With HSE, we obtain for S_O in barium tungsten oxide [No. 15] (1 in 16) a calculated maximum bandgap in the neighbourhood of the Fermi energy of 4.749 eV and a calculated energy of the lowest unoccupied state relative to the highest occupied state of 4.749 eV.
Calculations on B1 yttrium(III) nitride with BEEF-vdW yield a calculated maximum bandgap in the neighbourhood of the Fermi energy of 0.286 eV and a calculated energy of the lowest unoccupied state relative to the highest occupied state of 0.286 eV. In experiments on it, the band gap is 1.5 eV.
With BEEF-vdW, we obtain for ScSbSe2Te [No. 1] a calculated maximum bandgap in the neighbourhood of the Fermi energy of 0.364 eV and a calculated energy of the lowest unoccupied state relative to the highest occupied state of 0.364 eV.
Calculations on Sb_S^0 (6-fold site) in Bi2Sb4S2Te7 [No. 156] (45-atom cell) with HSE06+D3(BJ) yield a calculated maximum bandgap in the neighbourhood of the Fermi energy of 0.434 eV.
With HSE, we obtain for In2PAs [No. 25] a calculated maximum bandgap in the neighbourhood of the Fermi energy of 0.826 eV and a calculated energy of the lowest unoccupied state relative to the highest occupied state of 0.826 eV.
Calculations on Br substituting for O (site 3 of 4) in La3AlO6 [Cmc21] (1 in 24) with RS-DDH yield a calculated maximum bandgap in the neighbourhood of the Fermi energy of 3.549 eV, a calculated energy of the lowest unoccupied state relative to the highest occupied state of 2.582 eV, a total spin magnetic moment of the cell of 1 μB and a largest on-site spin moment of 0.059 μB.
Calculations on Sn_Ca in monoclinic CaGe2O5 (1 in 4) with HSE yield a calculated maximum bandgap in the neighbourhood of the Fermi energy of 3.243 eV and a calculated energy of the lowest unoccupied state relative to the highest occupied state of 3.243 eV.
With GFN1-xTB (tight binding), we obtain for WMo3S6Se2 [Imm2] (remark: doubtful: it relaxed to a cell whose proportions differ from the given one's by over 8%) a calculated maximum bandgap in the neighbourhood of the Fermi energy of 0.724 eV and a calculated energy of the lowest unoccupied state relative to the highest occupied state of 0.724 eV.
With HSEsol, we obtain for In_Zn in MnZnTi2O6 [No. 146] (1 in 4) a calculated maximum bandgap in the neighbourhood of the Fermi energy of 2.415 eV, a calculated energy of the lowest unoccupied state relative to the highest occupied state of 0.466 eV and a largest on-site spin moment of 4.527 μB.
Calculations on V_Cr^0 in MgMnCr4Se8 [No. 216] (28-atom cell) with DSH yield a calculated maximum bandgap in the neighbourhood of the Fermi energy of 0.508 eV, a calculated energy of the lowest unoccupied state relative to the highest occupied state of 0.000 eV, a total spin magnetic moment of the cell of 28 μB and a largest on-site spin moment of 4.581 μB.
Calculations on S_Se^0 (site 7 of 7) in Zn8SSe7 [No. 160] (48-atom cell) with HSE yield a calculated maximum bandgap in the neighbourhood of the Fermi energy of 2.340 eV and a calculated energy of the lowest unoccupied state relative to the highest occupied state of 2.340 eV.
Calculations on Vac_Ti^0 in TiVO4 [No. 26] (24-atom cell) with r2SCAN+D3(BJ) yield a calculated maximum bandgap in the neighbourhood of the Fermi energy of 1.614 eV and a calculated energy of the lowest unoccupied state relative to the highest occupied state of 1.614 eV.
Calculations on Zn_Al in β-lithium alanate (10% Zn) with HSE yield a calculated maximum bandgap in the neighbourhood of the Fermi energy of 4.312 eV and a calculated energy of the lowest unoccupied state relative to the highest occupied state of 0.000 eV.
With DD-r2SCANH, we obtain for V_O^0 (next to 1 Hf and 2 Sn) in HfSnO4 [No. 119] (30-atom cell) a calculated maximum bandgap in the neighbourhood of the Fermi energy of 3.645 eV and a calculated energy of the lowest unoccupied state relative to the highest occupied state of 3.645 eV.
With r²SCAN, we obtain for V_Ta^0 in K3TaSeTe3 [No. 160] (32-atom cell) (remark: doubtful) a calculated maximum bandgap in the neighbourhood of the Fermi energy of 0.605 eV.
Calculations on Rb2KAt3 [No. 164] with HSE yield a calculated maximum bandgap in the neighbourhood of the Fermi energy of 3.910 eV and a calculated energy of the lowest unoccupied state relative to the highest occupied state of 3.910 eV.
With r2SCAN+D3(BJ), we obtain for Nb_Bi^0 in bismuth orthoniobate [No. 88] (24-atom cell) a calculated maximum bandgap in the neighbourhood of the Fermi energy of 2.010 eV and a calculated energy of the lowest unoccupied state relative to the highest occupied state of 0.485 eV. Measurements on undoped BiNbO4 (phase not stated) find a band gap of 3.5 eV.
Calculations on zinc orthosilicate [No. 164] with LDA yield a calculated maximum bandgap in the neighbourhood of the Fermi energy of 2.367 eV and a calculated energy of the lowest unoccupied state relative to the highest occupied state of 2.367 eV. When Zn2SiO4 (willemite, R-3) is measured, the band gap is 5.4 eV.
With HSE, we obtain for V_P^0 (site 2 of 3) in Ga3Al3P5As [No. 3] (24-atom cell) a calculated maximum bandgap in the neighbourhood of the Fermi energy of 0.783 eV and a calculated energy of the lowest unoccupied state relative to the highest occupied state of 0.000 eV.
Calculations on Te_Po in Cs2PoAt6 [No. 225] (1 in 4) with GGA-PBEsol yield a calculated maximum bandgap in the neighbourhood of the Fermi energy of 0.564 eV and a calculated energy of the lowest unoccupied state relative to the highest occupied state of 0.564 eV.
Calculations on MnC2N2S2 [No. 2] with DD-RSH-CAM yield a calculated maximum bandgap in the neighbourhood of the Fermi energy of 5.025 eV, a calculated energy of the lowest unoccupied state relative to the highest occupied state of 5.025 eV and a largest on-site spin moment of 4.614 μB. In the lab, MnC2N2S2 (C2/m) shows a band gap of 4.2 eV (powder, diffuse reflectance) and an ordered moment of 4.02 μB (for Mn, at 1.5 K, by neutron diffraction, on a powder).
Calculations on V_N^0 (next to 1 Al, 2 Ga and 1 In) in InGa5Al2N8 [No. 115] (32-atom cell) with r2SCAN+D4 yield a calculated maximum bandgap in the neighbourhood of the Fermi energy of 2.679 eV and a calculated energy of the lowest unoccupied state relative to the highest occupied state of 0.000 eV.
Calculations on O_i^0 in lead(II) zirconate [No. 74] (30-atom cell) with HSE yield a calculated maximum bandgap in the neighbourhood of the Fermi energy of 1.435 eV, a calculated energy of the lowest unoccupied state relative to the highest occupied state of 1.429 eV, a total spin magnetic moment of the cell of 2 μB and a largest on-site spin moment of 1.220 μB.
With HSE, we obtain for Sc2GaAlN4 [Pm] a calculated maximum bandgap in the neighbourhood of the Fermi energy of 3.786 eV and a calculated energy of the lowest unoccupied state relative to the highest occupied state of 3.786 eV.